DFT results

According to HSE06@PBE, CdGeI₄ in Pm (-2.25% uniaxial strain along [010]) has a calculated minimum direct band gap of 2.933 eV.
According to SCAN, the lead palladium hafnium oxide PbPdHfO₄ in I4mm has a calculated minimum direct band gap of 0.361 eV.
According to GW (G0W0@PBEsol), rutile-type ZrO₂ in P4₂/mnm has a calculated minimum direct band gap of 5.177 eV. Measurements on ZrO2 (monoclinic, P21/c) find a smallest direct gap of 5.3 eV (electron energy loss spectroscopy).
According to GLLB-SC, ordered Sn₀.₅GeSi₁.₅N₄ in Pm (+3.6% biaxial strain in the (001) plane) has a calculated minimum direct band gap of 3.881 eV.
According to revPBE, the calcium aluminum zirconium oxide CaAl₂ZrO₆ in R32 (at 4.5 GPa) has a calculated minimum direct band gap of 3.836 eV.
At the DFT-PBE level, ordered Cd₀.₅Hg₀.₅BeSe₂ in P3m1 shows a calculated minimum direct band gap of 0.653 eV.
According to PW91, ordered Mg₀.₂₅Cd₀.₂₅Hg₀.₅Te in Pmm2 (-1.5% uniaxial strain along [001]) has a calculated minimum direct band gap of 0.397 eV.
At the LAK level, Mg3ZnO4 in Pm-3m shows a calculated minimum direct band gap of 4.494 eV.
At the HSE06@PBE level, the lanthanum yttrium aluminum oxide LaYAl₂O₆ in R32 (-1% biaxial strain in the (0001) plane) shows a calculated minimum direct band gap of 6.696 eV.
At the DFT-PBE level, BN in P-6m2 shows a calculated minimum direct band gap of 4.416 eV. When BN (hexagonal (layered), P63/mmc) is measured, the smallest direct gap is 6.42 eV (film, 300 K, photocurrent excitation spectroscopy).
At the DFT-PBEsol level, ZrSSe in P3m1 (remark: doubtful: the gap is so narrow that the bands may be crossed or inverted) shows a calculated minimum direct band gap of 0.667 eV.
At the HSE03 level, Bi2Te3 in R-3m (-1% biaxial strain in the (0001) plane) shows a calculated minimum direct band gap of 0.510 eV. As measured, unstrained Bi2Te3 (R-3m) has a smallest direct gap of 0.18 eV.